DFT results

MgCd3S2Te2 (R3m), (11-20) surface, 10.8 Å film by r2SCAN meta-GGA => E$_{vac}$ − E$_{CBM}$ 3.92 eV
Lu$_{2}$CdS$_{4}$ (#141), neutral S$_{\mathrm{Cd}}$ center, 28 atoms/cell by DFT (PBEsol) => average outward displacement of the defect's nearest neighbors -0.010 angstrom, largest displacement magnitude among host-lattice atoms 0.221 angstrom
ThTe$_{2}$I$_{2}$ (#12), sheet, 1 monolayer by r2SCAN+D3(BJ) => E$_{vac}$ − E$_{CBM}$ 3.96 eV
In$_{4}$Ga$_{3}$AlN$_{8}$ (#156), neutral In$_{\mathrm{i}}$ center, relative to the pure elements, supercell of 48 atoms by DFT-LDA (remark: doubtful: it includes the strain energy of another functional's geometry) => energy of formation 5.13 eV
RbNa$_{2}$BO$_{3}$ (#59) by DFT (PBE) => calculated largest eigenvalue gap in the neighborhood of the Fermi level 2.929 eV, calculated energy separation between the highest filled and lowest empty states 2.929 eV
Ge2N2O (Cmc21), (010) surface, 11.7 Å film by HSE06@PBE => ionization potential 7.52 eV
ScTaGe4 (F222) by SevenNet-l3i5 (machine-learned potential) => formation energy from the elements -0.38 eV/atom
Mg3InGaO6 (R3m), P substituting for O (site 3 of 6), 1 in 18 by DFT (PBEsol) => net magnetic moment of the simulation cell (spin only) 1 μ_B, max. atomic spin moment m$_{s}$ 0.317 μ_B
LiTiO$_{2}$, (001) film, thickness ≈ 8 Å, In substituted for the outermost Ti by WC => near-Fermi-level density of states (DOS, window half-width ≈ 0.2 eV) 0.218 states/eV per atom
FeB (#62) by DFT (PBEsol) => net magnetic moment μ 0.56 μ_B/atom [lab value: saturation moment per atom = 0.56 μB (extrapolated to 0 K)]
Hf$_{4}$TiSe$_{10}$ (#12), sheet, N = 2 layers by r2SCAN+D3(BJ) => ionization potential 5.75 eV
alpha-GeSe (#62), sheet, N = 2 layers by HSE06@PBE => calculated energy gap 1.46 eV [lab value: GeSe (Pnma): band gap = 1.26 eV (nanostructure, 4 layers, diffuse reflectance)]